Cu3Au-type Pt3Sn (-1% uniaxial strain along [111]) was studied in r2SCAN, where its volume equals 16.3 Å³/atom. Experiment gives unstrained Pt3Sn (Pm-3m) a volume of 16.00 Å³/atom (diffraction).